compound  symmetry  system  method  remark  result  expt.
MgHg2Te3  Imm2  (100) surface, 9.2 Å film  hybrid DFT (HSE06)  -  calculated smallest direct gap 1.838 eV  -
niobium oxide dibromide  C2, no. 5  -  HSE06+D3  -  calculated smallest direct gap 2.089 eV  -
Al2SiSe  I-42d, no. 122  -  DFT (PBEsol)  -  calculated smallest direct gap 1.240 eV  -
HgSnS  P3m1  -  HSE12  -  calculated smallest direct gap 1.205 eV; hole mass (harmonic mean over directions) 0.419 m_e  -
SrBiO3  R-3  -  hybrid DFT (HSE06)  -  calculated smallest direct gap 2.306 eV  -
alpha-thorium(IV) chloride(100) surface  -  12.9 Å thick  HISS  -  calculated smallest direct gap 6.277 eV  -
Ga4NP2As  P3m1  (11-20) surface, 9.3 Å film  hybrid DFT (HSE06)  doubtful: the cells may differ in a second way, such as a distortion that only some of them made, so their differences needn't come from the stated change  calculated smallest direct gap 1.836 eV  -
TlF  -  (010) film, about 9 Å thick, with K for the outermost Tl  DFT (LDA)  -  calculated smallest direct gap 3.467 eV  -
aluminum monoxycarbide(110) surface  I-42d, no. 122  7.8 Å thick  hybrid DFT (HSE06)  -  calculated smallest direct gap 2.184 eV  -
Ba3GeO  Pnma  (100) surface, 15.1 Å film  hybrid DFT (HSE06)  -  calculated smallest direct gap 0.253 eV  Ba3GeO (Pnma): optical gap = 0.58 eV (at an unstated temperature, by diffuse reflectance, on a polycrystal)
ScInZnSe3(100) surface  P2_1/m, no. 11  14.6 Å thick  sX-LDA  -  calculated smallest direct gap 1.878 eV  -
Sr2HfSnO6(100) surface  I4/m, no. 87  5.7 Å thick  PBE0@PBE  -  calculated smallest direct gap 5.396 eV  -